Within HSE06, Ca4FeO5 (space group C2/m) is found to have a theoretical least direct gap of 3.45 eV. Within r2SCAN+U, CsRb2V3F12 (space group P-1) is found to have a theoretical least direct gap of 1.70 eV. Within HSE06, ZrTeSe4 (space group P2/m) is found to have a theoretical least direct gap of 1.20 eV, a theoretical band gap with spin-orbit coupling of 1.04 eV and a theoretical least direct gap with spin-orbit coupling of 1.07 eV. Within HSE06, triclinic C5H9NO6S (space group P-1) is found to have a theoretical least direct gap of 4.59 eV and a theoretical band gap with spin-orbit coupling of 4.45 eV. Within HSE06, tetragonal RaHI (space group P4/nmm) is found to have a theoretical least direct gap of 3.83 eV, a theoretical band gap with spin-orbit coupling of 3.68 eV and a theoretical least direct gap with spin-orbit coupling of 3.68 eV. triclinic C28H28Cu2I2N6S2 (space group P-1) was studied in HSE06, where its theoretical least direct gap equals 2.50 eV, its theoretical band gap with spin-orbit coupling equals 2.44 eV and its theoretical least direct gap with spin-orbit coupling equals 2.44 eV. cubic BeO (beryllium monoxide) (space group Pm-3n) was studied in HSE06, where its theoretical least direct gap equals 7.08 eV and its theoretical band gap with spin-orbit coupling equals 7.07 eV. In the lab, BeO (wurtzite, P63mc) shows a band gap of 10.6 eV. hexagonal Tl3OBr (space group P6_3/mmc) was studied in HSE06, where its theoretical least direct gap equals 1.84 eV, its theoretical band gap with spin-orbit coupling equals 1.64 eV and its theoretical least direct gap with spin-orbit coupling equals 1.64 eV. orthorhombic MnMg2SrSe4 (space group Cmcm) was studied in HSE06, where its theoretical least direct gap equals 2.88 eV. Within HSE06, orthorhombic ZrP2S6 (space group Fdd2) is found to have a theoretical least direct gap of 3.04 eV and a theoretical band gap with spin-orbit coupling of 3.00 eV. Within HSE06, C7H11MnN2O4P (space group P21) is found to have a theoretical least direct gap of 3.27 eV. Within GW (G0W0@r2SCAN), tetragonal In2Se2S (space group I4_1md) is found to have a theoretical least direct gap of 2.86 eV, a quasiparticle weight at valence top of 0.76, a quasiparticle weight at conduction bottom of 0.80, a theoretical band gap with spin-orbit coupling of 2.81 eV and a theoretical least direct gap with spin-orbit coupling of 2.81 eV. monoclinic TaCdO3F (space group P2_1/m) was studied in HSE06, where its theoretical least direct gap equals 5.55 eV, its theoretical band gap with spin-orbit coupling equals 5.46 eV and its theoretical least direct gap with spin-orbit coupling equals 5.54 eV. Within HSE06, monoclinic CrCeF5 (space group C2/c) is found to have a theoretical least direct gap of 3.81 eV. cubic MnTl6Br8 (space group Fm-3m) was studied in HSE06, where its theoretical least direct gap equals 2.97 eV and its theoretical band gap with spin-orbit coupling equals 2.71 eV. Within HSE06, rhombohedral YAgSe2O8 (space group R-3) is found to have a theoretical least direct gap of 4.94 eV and a theoretical band gap with spin-orbit coupling of 4.66 eV. triclinic C18H20N4O4 (space group P1) was studied in r2SCAN+rVV10, where its theoretical least direct gap equals 2.39 eV. trigonal Au3CsSe2 (space group P-3m1) was studied in GW (G0W0@r2SCAN), where its theoretical least direct gap equals 3.11 eV, its quasiparticle weight at valence top equals 0.77, its quasiparticle weight at conduction bottom equals 0.81, its theoretical band gap with spin-orbit coupling equals 2.69 eV and its theoretical least direct gap with spin-orbit coupling equals 2.77 eV. Within HSE06, Cs3Ho2TmTe6 (space group C2/m) (remark: 4f levels left out) is found to have a theoretical least direct gap of 2.57 eV, a theoretical band gap with spin-orbit coupling of 1.59 eV and a theoretical least direct gap with spin-orbit coupling of 2.38 eV. Within HSE06, rhombohedral HgPbAg2Cl6 (space group R3) is found to have a theoretical least direct gap of 3.28 eV, a theoretical band gap with spin-orbit coupling of 2.89 eV and a theoretical least direct gap with spin-orbit coupling of 3.15 eV. beta-YF3-type samarium trifluoride was studied in GW (G0W0@r2SCAN) (remark: 4f levels left out), where its theoretical least direct gap equals 12.13 eV, its quasiparticle weight at valence top equals 0.80 and its quasiparticle weight at conduction bottom equals 0.88. Within HSE06, Ca2VH6 (space group Fm-3m) is found to have a theoretical least direct gap of 3.01 eV. monoclinic NbRbOI4 (space group C2) was studied in r2SCAN+rVV10, where its theoretical least direct gap equals 1.05 eV and its theoretical band gap with spin-orbit coupling equals 0.91 eV. CeNdBr5 (space group P21/m) was studied in HSE06 (remark: 4f levels left out), where its theoretical least direct gap equals 1.17 eV.